Benchmark for BaCo3V2O8(OH)2 (R-3m)

Volume: calculated: r2SCAN+U 11.82 Å³/atom | measured: 11.82 Å³/atom (298 K, diffraction)